First-principles data

| Crystal | Symmetry | Case | observed | Functional | Remark | Result |
|---|---|---|---|---|---|---|
| ZrSnSe4 | I-4 | - | - | MACE-MPA-0 (machine-learned potential) | doubtful: it relaxed to a cell whose proportions differ from the given one's by over 8% | lowest zone-centre optic mode frequency (negative when imaginary) 28.94 cm⁻¹ |
| HfZrS2Se2 | P-3m1 | +1% uniaxial strain along [1-100] | - | HSE06@PBE | - | calculated band-gap energy 1.0 eV |
| Ni2Sn | P63/mmc | - | - | DFT-PBEsol | - | mean atomic volume 13 Å³/atom |
| ordered Zr0.5Ti0.5N | P2/m | - | - | RPBE | - | calculated band-gap energy 0.0 eV |
| Tl3BiCl6 | Fm-3m | - | - | DFT-PBEsol | - | calculated direct gap E_g,dir 1.591 eV |
| NaAg2PS4 | I-42m | - | - | PET-OMat-S (machine-learned potential) | - | E_f -0.4 eV per atom |
| Fe6ZnSn | P2/m | - | - | DFT-PBE | - | average of the 14 shortest interatomic distances from the Sn site 2.834 angstrom |
| WSeTe | - | sheet, on the lattice of TiSeTe | - | DFT-PBE | - | IP 5.0 eV |
| CdZn6O7 | R3m | - | - | DFT-PBEsol | - | crystallographic density D_x 5.935 g/cc; average nearest-neighbor distance 1.975 angstrom; lattice parameter a 3.250 angstrom; lattice parameter c 56.58 angstrom; average of the 4 shortest interatomic distances from the Cd site 2.157 angstrom |
| Co3NiCu2 | Cm | -1% uniaxial strain along [010] | - | DFT-PBE | - | net magnetic moment μ 0.9 Bohr magnetons per atom |
| KZnP | P63/mmc | (0001) biaxial strain, ε = -1% | - | PET-OMat-S+D3(BJ) (machine-learned potential) | without LO-TO splitting | top zone-centre optical mode 341 cm⁻¹ |
| Cs4Au6S5 | P31m | - | volume = 32.04 Å³/atom (diffraction) | DFT-PBEsol | - | mean atomic volume 32 Å³/atom |